Benchmark for (H3O)4(SO4)2·9H2O (Cm)

Volume. Calculations give 8.26 Å³/atom with r²SCAN+rVV10. Measurements give 8.76 Å³/atom (diffraction).